Calculated properties

## ZrTiIr (Imma, #74)
r2SCAN meta-GGA results
G: 82.8 GPa
modulus of elasticity: 216 GPa
Poisson coefficient: 0.31
ρ_calc: 10.5 g/cm^3
bulk modulus (K): 182 GPa
universal anisotropy index A^U: 0.50

## Ba2AgSn3 (Fmmm, #69)
r2SCAN meta-GGA results
G: 25.2 GPa
modulus of elasticity: 62.2 GPa
Poisson coefficient: 0.24
ρ_calc: 5.99 g/cm^3
bulk modulus (K): 36.9 GPa
universal anisotropy index A^U: 0.36

## Cu5Ge (C2/m, #12)
r2SCAN meta-GGA results
G: 44.9 GPa
modulus of elasticity: 123 GPa
Poisson coefficient: 0.36
ρ_calc: 8.98 g/cm^3
bulk modulus (K): 151 GPa
universal anisotropy index A^U: 2.6

## Lu6Cu23 (Fm-3m, #225)
r2SCAN meta-GGA results
G: 42.7 GPa
modulus of elasticity: 114 GPa
Poisson coefficient: 0.34
ρ_calc: 9.91 g/cm^3
bulk modulus (K): 118 GPa
universal anisotropy index A^U: 0.67

## YPd2Ga3 (P6/mmm, #191)
r2SCAN meta-GGA results
G: 61.3 GPa
modulus of elasticity: 158 GPa
Poisson coefficient: 0.29
ρ_calc: 8.19 g/cm^3
bulk modulus (K): 123 GPa
universal anisotropy index A^U: 0.06

## Zr6RhZn5 (Immm)
r2SCAN meta-GGA results
G: 40.2 GPa
modulus of elasticity: 109 GPa
Poisson coefficient: 0.35
ρ_calc: 7.41 g/cm^3
bulk modulus (K): 122 GPa
universal anisotropy index A^U: 0.98

## D019 LaAl3
r2SCAN meta-GGA results
G: 41.7 GPa
modulus of elasticity: 103 GPa
Poisson coefficient: 0.24
ρ_calc: 4.07 g/cm^3
bulk modulus (K): 64.4 GPa
universal anisotropy index A^U: 1.2
experiment: density 4.12 g/cm³ (X-ray density), bulk modulus 63 GPa (high-pressure equation of state)

## Ba8Sr2Zn (Immm, #71)
r2SCAN meta-GGA results
G: 5.2 GPa
modulus of elasticity: 13.3 GPa
Poisson coefficient: 0.27
ρ_calc: 3.42 g/cm^3
bulk modulus (K): 9.4 GPa
universal anisotropy index A^U: 2.1

## K2BeF4 (Pnma, #62)
r2SCAN meta-GGA results
G: 18.8 GPa
modulus of elasticity: 48.0 GPa
Poisson coefficient: 0.28
ρ_calc: 2.70 g/cm^3
bulk modulus (K): 35.4 GPa
universal anisotropy index A^U: 0.21

## ZrFe4Sn (F-43m)
r2SCAN meta-GGA results
G: 55.9 GPa
modulus of elasticity: 145 GPa
Poisson coefficient: 0.30
ρ_calc: 8.00 g/cm^3
bulk modulus (K): 120 GPa
universal anisotropy index A^U: 1.0

## PdPt2B (Cmcm, #63)
r2SCAN meta-GGA results
G: 50.8 GPa
modulus of elasticity: 142 GPa
Poisson coefficient: 0.40
ρ_calc: 15.8 g/cm^3
bulk modulus (K): 227 GPa
universal anisotropy index A^U: 4.3

## NaPt2Se3 (P63mc, #186)
r2SCAN meta-GGA results
G: 16.7 GPa
modulus of elasticity: 43.6 GPa
Poisson coefficient: 0.30
ρ_calc: 7.84 g/cm^3
bulk modulus (K): 31.1 GPa
universal anisotropy index A^U: 2.4

## BaMg2In2 (P4/nmm)
r2SCAN meta-GGA results
G: 18.7 GPa
modulus of elasticity: 47.6 GPa
Poisson coefficient: 0.27
ρ_calc: 4.62 g/cm^3
bulk modulus (K): 34.8 GPa
universal anisotropy index A^U: 0.28

## Hf2Ni12Si7 (P-3, #147)
r2SCAN meta-GGA results
G: 73.8 GPa
modulus of elasticity: 197 GPa
Poisson coefficient: 0.33
ρ_calc: 8.21 g/cm^3
bulk modulus (K): 197 GPa
universal anisotropy index A^U: 0.62

## Mg2ZnTe3 (Cc, #9)
r2SCAN+rVV10 results
G: 16.0 GPa
modulus of elasticity: 42.6 GPa
Poisson coefficient: 0.33
ρ_calc: 4.35 g/cm^3
bulk modulus (K): 42.5 GPa
universal anisotropy index A^U: 0.86

## FeCo2Zn (P4/mmm, #123)
r2SCAN meta-GGA results
G: 98.0 GPa
modulus of elasticity: 248 GPa
Poisson coefficient: 0.27
ρ_calc: 8.58 g/cm^3
bulk modulus (K): 176 GPa
universal anisotropy index A^U: 0.95